## Cs$_2$SiSe$_3$ (C2/m), shear strain of +1.8% between the [001] and [010] directions
DFT-PBEsol results
hole eff. mass (directional harmonic avg.): 1.447 m0
E$_{strain}$: 0.152 meV/atom
τ: 0.076 GPa

## LiCuIn$_2$Se$_4$ (I$\bar{4}$), -3.6% (001) biaxial strain, out-of-plane dimension fixed
DFT-PBE results
E$_{strain}$: 20.02 meV/atom
mean biaxial stress (tension positive): -3.699 GPa

## Zr$_2$W$_2$C$_3$ (R3m)
r2SCAN+rVV10 results
calculated VBM–CBM gap: 0.00 eV

## TiNbN$_2$ (Pmm2)
vdW-DF-cx results
electronic DOS in a window of about ±0.2 eV centered on the Fermi energy: 0.612 states/eV per atom
average v$_F$: 2.835 10⁵ m/s

## CrTi$_6$C$_4$Ge (P$\bar{6}$m2)
PET-OMat-S (machine-learned potential) results
minimum optical phonon frequency ω$_{min}$ at the Γ point (imaginary modes negative): 66.83 1/cm

## KScZr$_2$O$_6$ (Pmm2), at a pressure of 3 GPa
vdW-DF2 results
remark: doubtful
hole eff. mass (directional harmonic avg.): 2.173 m0

## NaGeI3 (P21/m)
DFT-PBEsol results
remark: doubtful: it relaxed to a cell whose proportions differ from the given one's by over 8%
enthalpy of formation: -0.96 eV/atom

## WC-type tantalum nitride, uniaxial strain ∥ [0001]: +1.2%
PET-OMat-S (machine-learned potential) results
cell volume per atom: 11.0 Å^3/atom
measured: unstrained TaN (P-6m2): volume 10.78 Å³/atom (diffraction)

## Li$_3$AgAuCl$_5$ (Imm2)
r2SCAN+SOC results
remark: doubtful: it includes the strain energy of another functional's geometry
enthalpy of formation: -1.32 eV/atom

## HfGeTe$_4$ (Cmc2$_1$), -0.75% (010) biaxial strain
PBE+D3(BJ) results
E$_{strain}$: 1.030 meV/atom
mean biaxial stress (tension positive): -0.677 GPa

## LaGdO3 (P3m1), +2% biaxial strain in the (0001) plane
PW91 results
magnetic moment per atom: 1.40 Bohr magnetons per atom

## palladium (Pd)
DFT (LDA) results
stiffness matrix element C44: 92.51 GPa
measured: C44 71.7 GPa (single crystal, 300 K, adiabatic)